Calculated properties

We ran Boltzmann equation in r²SCAN+rVV10 on Rb2CuTaTe4 (space group Fddd, orthorhombic) and found that its off-diagonal share of the lattice thermal conductivity at 300 K from r2SCAN Boltzmann transport is 21.61 %, its ratio of κL in the most conductive direction to that in the least conductive at 300 K (Boltzmann transport, r²SCAN) is 2.84, its lowest directional κL at 300 K (r2SCAN, phonon BTE) is 0.25 W/(m·K), its r2SCAN BTE mode-averaged phonon linewidth normalized by frequency at 300 K is 5.24 % and its directionally averaged lattice thermal conductivity κL at 300 K from the r2SCAN phonon BTE is 0.47 W/(m·K).
We ran Boltzmann equation in r²SCAN on MgIn2N2 (space group R-3m, rhombohedral) and found that its off-diagonal share of the lattice thermal conductivity at 300 K from r2SCAN Boltzmann transport is 1.70 %, its ratio of κL in the most conductive direction to that in the least conductive at 300 K (Boltzmann transport, r²SCAN) is 1.07, its lowest directional κL at 300 K (r2SCAN, phonon BTE) is 9.24 W/(m·K), its r2SCAN BTE mode-averaged phonon linewidth normalized by frequency at 300 K is 2.78 % and its directionally averaged lattice thermal conductivity κL at 300 K from the r2SCAN phonon BTE is 9.66 W/(m·K).
When CuAu-type CuGaSe2 is calculated with Boltzmann equation in r²SCAN, the off-diagonal share of the lattice thermal conductivity at 300 K from r2SCAN Boltzmann transport is 0.68 %, the ratio of κL in the most conductive direction to that in the least conductive at 300 K (Boltzmann transport, r²SCAN) is 1.31, the lowest directional κL at 300 K (r2SCAN, phonon BTE) is 7.79 W/(m·K), the r2SCAN BTE mode-averaged phonon linewidth normalized by frequency at 300 K is 1.87 % and the directionally averaged lattice thermal conductivity κL at 300 K from the r2SCAN phonon BTE is 9.40 W/(m·K).
When α-Eu2GeS4 is calculated with Boltzmann equation in r²SCAN, the off-diagonal share of the lattice thermal conductivity at 300 K from r2SCAN Boltzmann transport is 9.24 % and the r2SCAN BTE mode-averaged phonon linewidth normalized by frequency at 300 K is 3.49 %.
We ran Boltzmann equation in r²SCAN on wurtzite ZnO (space group P6_3mc, hexagonal) and found that its off-diagonal share of the lattice thermal conductivity at 300 K from r2SCAN Boltzmann transport is 0.00 %, its ratio of κL in the most conductive direction to that in the least conductive at 300 K (Boltzmann transport, r²SCAN) is 1.14, its r2SCAN phonon thermal conductivity κph in the direction of poorest heat conduction at 300 K is 46.6 W/(m·K), its r2SCAN BTE mode-averaged phonon linewidth normalized by frequency at 300 K is 0.80 % and its directionally averaged lattice thermal conductivity κL at 300 K from the r2SCAN phonon BTE is 48.80 W/(m·K). Experiment gives ZnO (P63mc) a thermal conductivity of 60 W/(m K) (ceramic, 298 K, 0.5% porosity).
We ran Boltzmann equation in r²SCAN+rVV10 on TiGeTe4 (space group Cmc2_1, orthorhombic) (remark: relaxed again to a volume 11% larger than its try's) and found that its off-diagonal share of the lattice thermal conductivity at 300 K from r2SCAN Boltzmann transport is 1.86 %, its ratio of κL in the most conductive direction to that in the least conductive at 300 K (Boltzmann transport, r²SCAN) is 7.32, its lowest directional κL at 300 K (r2SCAN, phonon BTE) is 0.86 W/(m·K), its r2SCAN BTE mode-averaged phonon linewidth normalized by frequency at 300 K is 1.42 % and its directionally averaged lattice thermal conductivity κL at 300 K from the r2SCAN phonon BTE is 3.11 W/(m·K).
We ran Boltzmann equation in r²SCAN on stannite CuZn2InS4 (space group I-42m, tetragonal) and found that its off-diagonal share of the lattice thermal conductivity at 300 K from r2SCAN Boltzmann transport is 1.00 %, its ratio of κL in the most conductive direction to that in the least conductive at 300 K (Boltzmann transport, r²SCAN) is 1.01, its lowest directional κL at 300 K (r2SCAN, phonon BTE) is 13.44 W/(m·K), its r2SCAN BTE mode-averaged phonon linewidth normalized by frequency at 300 K is 1.50 % and its directionally averaged lattice contribution to the thermal conductivity at 300 K (DFT, r2SCAN) is 13.6 W/(m·K).
We ran Boltzmann equation in r²SCAN on Cu3AsSe3S (space group Cm) and found that its off-diagonal share of the lattice thermal conductivity at 300 K from r2SCAN Boltzmann transport is 2.90 % and its r2SCAN BTE mode-averaged phonon linewidth normalized by frequency at 300 K is 3.32 %.
When Hg2GeSiP4 (space group I-4, tetragonal) is calculated with Boltzmann equation in r²SCAN, the off-diagonal share of the lattice thermal conductivity at 300 K from r2SCAN Boltzmann transport is 2.31 %, the ratio of κL in the most conductive direction to that in the least conductive at 300 K (Boltzmann transport, r²SCAN) is 1.14, the lowest directional κL at 300 K (r2SCAN, phonon BTE) is 2.31 W/(m·K), the r2SCAN BTE mode-averaged phonon linewidth normalized by frequency at 300 K is 1.23 % and the directionally averaged lattice thermal conductivity κL at 300 K from the r2SCAN phonon BTE is 2.53 W/(m·K).
We ran Boltzmann equation in r²SCAN+rVV10 on zincblende Ge0.5Si0.5 (space group F-43m, cubic) and found that its off-diagonal share of the lattice thermal conductivity at 300 K from r2SCAN Boltzmann transport is 0.24 %, its ratio of κL in the most conductive direction to that in the least conductive at 300 K (Boltzmann transport, r²SCAN) is 1.00, its lowest directional κL at 300 K (r2SCAN, phonon BTE) is 135.95 W/(m·K), its r2SCAN BTE mode-averaged phonon linewidth normalized by frequency at 300 K is 0.16 % and its isotropically averaged lattice contribution to the thermal conductivity at 300 K (vdW-corrected r2SCAN) is 135.9 W/(m·K).
When kyanite (Al2SiO5) is calculated with Boltzmann equation in r²SCAN, the off-diagonal share of the lattice thermal conductivity at 300 K from r2SCAN Boltzmann transport is 3.57 %, the ratio of κL in the most conductive direction to that in the least conductive at 300 K (Boltzmann transport, r²SCAN) is 1.24, the lowest directional κL at 300 K (r2SCAN, phonon BTE) is 21.46 W/(m·K), the r2SCAN BTE mode-averaged phonon linewidth normalized by frequency at 300 K is 0.77 % and the directionally averaged lattice contribution to the thermal conductivity at 300 K (DFT, r2SCAN) is 23.4 W/(m·K). In experiments on it, the thermal conductivity is 12.3 W/(m K) (polycrystal, 308 K, steady-state).
When Zn2As2O7 (space group C2/c, monoclinic) is calculated with Boltzmann equation in r²SCAN, the off-diagonal share of the lattice thermal conductivity at 300 K from r2SCAN Boltzmann transport is 21.89 %, the ratio of κL in the most conductive direction to that in the least conductive at 300 K (Boltzmann transport, r²SCAN) is 1.65, the lowest directional κL at 300 K (r2SCAN, phonon BTE) is 1.85 W/(m·K), the r2SCAN BTE mode-averaged phonon linewidth normalized by frequency at 300 K is 4.16 % and the directionally averaged lattice contribution to the thermal conductivity at 300 K (DFT, r2SCAN) is 2.41 W/(m·K).
We ran Boltzmann equation in r²SCAN on LuTiSbO6 (space group P312, trigonal) and found that its off-diagonal share of the lattice thermal conductivity at 300 K from r2SCAN Boltzmann transport is 2.00 %, its ratio of κL in the most conductive direction to that in the least conductive at 300 K (Boltzmann transport, r²SCAN) is 1.13, its r2SCAN phonon thermal conductivity κph in the direction of poorest heat conduction at 300 K is 8.05 W/(m·K), its r2SCAN BTE mode-averaged phonon linewidth normalized by frequency at 300 K is 1.60 % and its directionally averaged lattice thermal conductivity κL at 300 K from the r2SCAN phonon BTE is 8.74 W/(m·K).
When La3BiO7 (space group Cmcm) is calculated with Boltzmann equation in r²SCAN, the off-diagonal share of the lattice thermal conductivity at 300 K from r2SCAN Boltzmann transport is 14.74 %, the κL,max/κL,min (r2SCAN, 300 K) is 1.81, the r2SCAN phonon thermal conductivity κph in the direction of poorest heat conduction at 300 K is 2.38 W/(m·K), the average frequency-normalised phonon broadening at 300 K at the r2SCAN level is 4.4 % and the directionally averaged lattice thermal conductivity κL at 300 K from the r2SCAN phonon BTE is 3.23 W/(m·K).
We ran Boltzmann equation in r²SCAN on CaV2O6 (space group C2/m, monoclinic) and found that its off-diagonal share of the lattice thermal conductivity at 300 K from r2SCAN Boltzmann transport is 10.91 %, its κL,max/κL,min (r2SCAN, 300 K) is 3.56, its r2SCAN phonon thermal conductivity κph in the direction of poorest heat conduction at 300 K is 1.88 W/(m·K), its average frequency-normalised phonon broadening at 300 K at the r2SCAN level is 3.7 % and its directionally averaged lattice thermal conductivity κL at 300 K from the r2SCAN phonon BTE is 4.01 W/(m·K).
We ran Boltzmann equation in r²SCAN on Hg2BeTe3 (space group Cmc2_1, orthorhombic) and found that its off-diagonal share of the lattice thermal conductivity at 300 K from r2SCAN Boltzmann transport is 10.95 %, its κL,max/κL,min (r2SCAN, 300 K) is 1.3, its r2SCAN phonon thermal conductivity κph in the direction of poorest heat conduction at 300 K is 0.64 W/(m·K), its average frequency-normalised phonon broadening at 300 K at the r2SCAN level is 4.7 % and its directionally averaged lattice thermal conductivity κL at 300 K from the r2SCAN phonon BTE is 0.74 W/(m·K).